hexagonal strontium nickelate (P6_3/mmc, hexagonal) (+3% uniaxial strain along [1-100]) was studied in r2SCAN+rVV10, where its volume equals 11.9 Å³ per atom.
Experiment gives unstrained InVO4 (Cmcm) a volume of 13.53 Å³/atom (diffraction). Within DFT (r2SCAN), orthorhombic indium orthovanadate (+1% biaxial strain in the (001) plane) is found to have a volume of 13.7 Å³ per atom.
Within MACE-MPA-0 (machine-learned potential), LiNbRhGa (F-43m) is found to have a volume of 14.4 Å³ per atom.
When In2O3 (R-3c) is measured, the volume is 12.61 Å³/atom (diffraction). Within PET-OMat-S+D3(BJ) (machine-learned potential), In2O3 (indium sesquioxide) (C2/m, monoclinic) is found to have a volume of 12.5 Å³ per atom.
Within MACE-MPA-0 (machine-learned potential), Li2AgAsSeS3 (Cm) (-2.4% biaxial strain in the (100) plane) is found to have a volume of 21.9 Å³ per atom.
Within MACE-MPA-0 (machine-learned potential), Pb3Cd2Te5 (R-3m) is found to have a volume of 32.6 Å³ per atom.
PbSi7C3Ge5 (R3m, rhombohedral) (at 4 GPa) was studied in DFT (PBEsol), where its volume equals 17.2 Å³ per atom.
As measured, HgS (F-43m) has a volume of 25.05 Å³/atom (diffraction). Within PET-OMAD-S (machine-learned potential), wurtzite mercury(II) sulfide is found to have a volume of 25.3 Å³ per atom.
Au2CdGeSe4 (Amm2) was studied in BEEF-vdW, where its volume equals 28.2 Å³ per atom.
Within MS2, PbNb7 (I4/mmm, tetragonal) is found to have a volume of 18.7 Å³ per atom.
Within HISS, TiIrCu4 (F-43m) (-1.2% biaxial strain in the (001) plane) is found to have a volume of 12.3 Å³ per atom.
Within DFT (PBEsol), Ti3SiB (Cmcm, orthorhombic) is found to have a volume of 13.8 Å³ per atom.